At the PET-OMat-S+D3(BJ) (machine-learned potential) level, ZrSSe in P3̄m1 shows an elastic constant C44 of 15.47 GPa. At the r2SCAN meta-GGA level, Pb₂Ge₅Si₅ in P3m1 shows a density of 5.239 g/cm³, a mean distance to the nearest neighbour of 2.433 Å, a lattice constant a of 4.088 Å, a lattice constant c of 20.10 Å and a mean distance from the Pb site to its 4 nearest neighbours of 2.673 Å. At the DFT-LDA level, double perovskite BaLaMn₂O₆ (spins alternating (001) planes) (remark: doubtful: it includes the strain energy of another functional's geometry) shows an energy relative to the ferromagnetic start of -37.51 meV per Mn atom. According to PET-OMAD-S (machine-learned potential), wurtzite GaAs in P63mc has a volume of 23 Å³/atom. In the lab, GaAs (F-43m) shows a volume of 22.59 Å³/atom (diffraction). At the WC level, Fe₃Li in Pm3̄m shows a density of states within about 0.2 eV of the Fermi level of 0.719 states/eV per atom, a mean Fermi velocity of 3.307 10⁵ m/s, a spin polarisation near the Fermi level of 10.87 % and a largest spin moment on one atom of 1.923 μB. At the HSE06@PBE level, an ultrathin sheet of Ge₂SeTe (+1% biaxial strain in its plane) shows an electron affinity of 3.5 eV. At the DFT (PBEsol) level, MgCuZn₂ in Fm3̄m shows a density of 6.394 g/cm³, a mean distance to the nearest neighbour of 2.642 Å, a lattice constant a of 6.101 Å and a mean distance from the Cu site to its 8 nearest neighbours of 2.642 Å. At the r2SCAN meta-GGA level, In₆Se₇ in P2₁/m shows a volume of 26 Å³/atom. Experiment gives In6Se7 (P21) a volume of 25.55 Å³/atom (diffraction). At the DFT (PBEsol) level, ScMn₆Sn₆ in P6/mmm (spins alternating (10-11) planes) shows a volume of 17 Å³/atom. At the revTPSS level, ScGa2AlN4 in P-42m shows a mean electron mass of 0.25 m_e. At the DFT (PBE) level, Pt₃Se₄Te₂ in P3̄m1 (P-3m1 order with 33% unlike pairs) (remark: doubtful) shows a density of states within about 0.2 eV of the Fermi level of 0.337 states/eV per atom. At the PBEsol0 level, high-temperature clinoenstatite (magnesium metasilicate) shows a theoretical smallest direct gap of 7.067 eV. Measurements on MgSiO3 (enstatite, Pbca) find a band gap of 8.8 eV (300 K, normal-incidence specular reflectance). At the DFT (PBEsol) level, InNaS in Pma2 (remark: doubtful: it includes the strain energy of another functional's geometry) shows an energy of formation of -0.7 eV/atom. According to optB86b-vdW, CdSnSSe in Amm2 (at 6 GPa) has a theoretical band gap of 0.0 eV. According to HSE06 hybrid DFT, CuBiTe2 in R-3m has a theoretical band gap of 0.0 eV. According to MS2, rock-salt CrN in Fm-3m (remark: not the ground state) has a net moment of 1.4 μB/atom. At the DFT (PBEsol) level, cadmium gallium sulfide in Fd3̄m (+2.4% uniaxial strain along [001], other dimensions held) shows a mean electron mass of 0.10 m_e. Measurements on unstrained CdGa2S4 (I-4) find an electron mass of 0.21 m_e (single crystal, along c, 10 K, analysis of measured exciton spectra). According to PBE+D3(BJ), InGaAlSb₃ in Imm2 has a theoretical band gap of 0.3 eV. According to r2SCAN meta-GGA, CuPt-ordered InGaSb₂ has a volume of 32 Å³/atom. According to PW91, Ni₄GeSi₃ in Pm (+2% uniaxial strain along [010]) has a volume of 13 Å³/atom. At the DFT (PBEsol) level, Ti₃WCo₈ in R3m shows a density of states within about 0.4 eV of the Fermi level of 1.468 states/eV per atom, a largest spin moment on one atom of 0.001 μB and a spin polarisation near the Fermi level of -1.01 %. According to DFT (PBEsol), ilmenite cadmium metatitanate (+1% biaxial strain in the (0001) plane) has a theoretical smallest direct gap of 3.084 eV. When CdTiO3 (R-3) is measured, the band gap is 4.0 eV (film, 151.04 nm, UV-Vis transmission). At the DFT (PBE) level, Ba₂Ti₂Fe₂As₄O in I4/mmm (remark: doubtful) shows a volume of 20 Å³/atom. In the lab, Ba2Ti2Fe2As4O (I4/mmm) shows a volume of 20.16 Å³/atom (298 K, diffraction). At the SevenNet-l3i5 (machine-learned potential) level, w-boron nitride (+2% uniaxial strain along [0001]) shows an energy relative to the unstrained cell of 5.598 meV/atom and a uniaxial stress, positive in tension of 14.86 GPa. According to SevenNet-l3i5 (machine-learned potential), Li₃Ag₃Cl₅Br in P3m1 has a volume of 20 Å³/atom. According to rev-vdW-DF2, NbW2Mo3S6Se6 in P-62m (-3% uniaxial strain along [0001]) (remark: doubtful) has a density of states within about 0.4 eV of the Fermi level of 0.187 states/eV per atom. At the PET-OMat-S (machine-learned potential) level, a sheet of ZrSeTe (-1.6% uniaxial strain in its plane, at right angles to a shortest lattice vector) shows an energy relative to the unstrained cell of 1.589 meV/atom and a uniaxial stress, positive in tension of -0.714 N/m. At the DFT (PBEsol) level, VCuI₂F in C2/m (at 1.5 GPa) shows a longest distance from V to its first shell of neighbours of 1.971 Å and a change in volume of -3.300 %. At the DFT-LDA level, Fe₂PtNi in Pmmm (+4.5% biaxial strain in the (010) plane, other dimensions held) shows a density of states within about 0.2 eV of the Fermi level of 0.790 states/eV per atom, a mean Fermi velocity of 3.499 10⁵ m/s, a spin polarisation near the Fermi level of -58.59 % and a largest spin moment on one atom of 2.805 μB. At the DFT (PBEsol) level, ScIn₂GaO₆ in R3 (+1% uniaxial strain along [1-100]) shows a lattice constant c of 14.16 Å, a density of 6.277 g/cm³, a mean distance to the nearest neighbour of 2.029 Å, a shortest distance from Sc to its first shell of neighbours of 2.045 Å, a longest distance from Sc to its first shell of neighbours of 2.191 Å and a mean transverse strain of -0.366 %. At the DFT (PBEsol) level, Pb3Tl2O5F2 in I4/mmm (on the lattice of Pb3In2O5F2) (remark: doubtful) shows a mean electron mass of 0.35 m_e. According to DFT-LDA, IrAl in P3m1 has a density of states within about 0.2 eV of the Fermi level of 0.521 states/eV per atom.